Computed values

Within PBEsol, TaSi<sub>7</sub>C<sub>2</sub>Ge<sub>6</sub> in Imm2 is found to have a formation energy per atom of 0.46 eV per atom.

LaAgF<sub>4</sub> in P4/mmm was studied in PET-OMAD-S (machine-learned potential) (remark: without LO-TO splitting), where its top zone-centre optical mode equals 397 cm^-1.

Within PBEsol, Mn2Ge in P63/mmc (-0.5% biaxial strain in the (0001) plane) is found to have an average DOS within approximately ±0.2 eV of the Fermi level of 0.940 states/eV per atom, a spin polarization around the Fermi energy of -21.22 %, a largest atomic spin magnetic moment of 2.117 Bohr magnetons, a strain energy of 0.869 meV/atom and a mean in-plane normal stress in the tension-positive convention of -2.337 GPa.

Re3SnGe2 in P6/mmm was studied in SevenNet-l3i5 (machine-learned potential), where its formation energy per atom equals 0.42 eV per atom.

LuYH<sub>4</sub> in P4/mmm (m/n superlattice, m = 1, n = 1) was studied in r2SCAN, where its c-axis resistivity–mean free path product equals 15.10 10⁻¹⁶ Ω m².

AuGeTe<sub>4</sub> in C2/m (ε<sub>biax</sub> = +2.4% in the (010) plane) was studied in r2SCAN, where its average DOS within approximately ±0.2 eV of the Fermi level equals 0.460 states/eV per atom and its mean in-plane normal stress in the tension-positive convention equals 0.750 GPa.

Within r2SCAN, Co<sub>7</sub>Ti in Fm-3m (remark: doubtful) is found to have a formation energy per atom of -0.08 eV per atom.

Within LDA, NbHf<sub>2</sub>C<sub>3</sub> in P-3m1 (under uniaxial strain of +1.6% in the [0001] direction) is found to have an average DOS within approximately ±0.2 eV of the Fermi level of 0.268 states/eV per atom, a strain energy of 4.346 meV/atom and an applied uniaxial stress (σ > 0 for tension) of 7.277 GPa.

scheelite-type BaWO4 in I41/a was studied in HSE06, where its calculated direct gap E<sub>g</sub>,dir equals 6.382 eV.

Al<sub>3</sub>ScO<sub>6</sub> in P-6m2 was studied in SevenNet-l3i5 (machine-learned potential), where its formation energy per atom equals -2.86 eV per atom.

Within BEEF-vdW, Sb<sub>4</sub>GaPAs<sub>4</sub> in R3m (remark: doubtful: it relaxed to a cell whose proportions differ from the given one's by over 8%) is found to have an average DOS within approximately ±0.2 eV of the Fermi level of 0.142 states/eV per atom.

In the lab, Cu2O (Pn-3m) shows a volume of 12.96 Å³/atom (diffraction). cuprite (Cu<sub>2</sub>O) was studied in optB88-vdW, where its average volume per atom equals 13.2 A^3/atom.

Al4Te2SeS in R3m was studied in r2SCAN+rVV10, where its effective mass of electrons equals 0.45 m0.

Measurements on unstrained CoSi (P213) find a highest zone-centre phonon of 420 cm⁻¹ (single crystal, infrared reflectivity). CsCl-type CoSi (under uniaxial strain of +1% in the [001] direction) was studied in PET-OMat-S (machine-learned potential) (remark: without LO-TO splitting), where its top zone-centre optical mode equals 268 cm^-1.

K6B2AsP3 in P1 was studied in revM06, where its calculated band gap E<sub>g</sub> equals 3.32 eV.

Within PBEsol, BaVNiAs2 in I-4m2 is found to have an average DOS within approximately ±0.2 eV of the Fermi level of 0.497 states/eV per atom, a spin polarization around the Fermi energy of 64.14 %, a Hill shear modulus of 38.45 GPa, a modulus of elasticity (Hill average) of 98.17 GPa, a C<sub>11</sub> of 132.1 GPa and a C<sub>12</sub> of 45.27 GPa.

Within GAM, SnAu<sub>2</sub>Cu<sub>2</sub>Sc in Imm2 is found to have a formation energy per atom of -0.19 eV per atom.

Within PBEsol+U, chalcopyrite ZnSiN<sub>2</sub> is found to have an average volume per atom of 10.0 A^3/atom.

In<sub>4</sub>TlRb<sub>3</sub>Se<sub>4</sub> in Cm was studied in HSE06, where its calculated band gap E<sub>g</sub> equals 0.19 eV.

CoTlSi in P21/m was studied in HSE06 (remark: without LO-TO splitting), where its top zone-centre optical mode equals 401 cm^-1.

ZnTeO<sub>4</sub> in P2/c (under 4 GPa) was studied in PBEsol+D3, where its calculated direct gap E<sub>g</sub>,dir equals 1.426 eV.

TaCuAl in Imma was studied in PBEsol, where its lowest ω<sub>opt</sub>(Γ) (< 0 if imaginary) equals 113.3 cm^-1, its e-ph coupling constant equals 0.251 and its electron mean free path at 300 K equals 6.815 nm.

Within PBEsol, PbLaSOCl in Pm is found to have a largest normal-mode wavenumber at the simulation cell's Brillouin-zone center of 432.1 cm^-1.

Within SCAN, Al<sub>5</sub>NbTi<sub>2</sub> in Pmmm is found to have a formation energy per atom of -0.44 eV per atom.

Within WC, CsRbH2Cl4 in I422 is found to have an effective mass of electrons of 0.40 m0.

As measured, unstrained ZnS (8H, P63mc) has a = 3.82, c = 24.96 Å. As measured, unstrained ZnS (phase not stated) has a density of 3980 kg/m³, or 3.98 g/cm³ (298 K). Within HSE06, 8H-ZnS in P63mc (-3.6% biaxial strain in the (10-10) plane) is found to have a lattice constant c of 24.17 Å, a calculated density of 4.230 g/cm3, an average nearest-neighbour interatomic distance of 2.307 Å, a min. S–1NN distance of 2.306 Å, a largest S–ligand distance in the first coordination shell of 2.337 Å and an ε<sub>⊥</sub> (normal to the (10-10) plane) of 3.081 %.

Cd<sub>3</sub>ZnSTe<sub>3</sub> in R3m was studied in r2SCAN (remark: without LO-TO splitting), where its top zone-centre optical mode equals 269 cm^-1.

Within HSE06+BSE, thortveitite-type In<sub>2</sub>Si<sub>2</sub>O<sub>7</sub> ([001] axis strained by +2%, remaining dimensions unchanged) is found to have a refractive index at λ = 589 nm from the Bethe–Salpeter equation of 1.894.

Within r2SCAN-L, AuHf<sub>4</sub>C<sub>2</sub>As in P-6m2 is found to have a formation energy per atom of -0.92 eV per atom.

Zn<sub>6</sub>CuCa<sub>2</sub> in P-3m1 was studied in SevenNet-l3i5 (machine-learned potential), where its lowest ω<sub>opt</sub>(Γ) (< 0 if imaginary) equals 67.39 cm^-1.

Within r2SCANh, Ga3BN3P in P3m1 is found to have a calculated direct gap E<sub>g</sub>,dir of 1.298 eV.

V<sub>2</sub>TiSiC<sub>4</sub> in Pmm2 was studied in r2SCAN, where its average volume per atom equals 11.5 A^3/atom.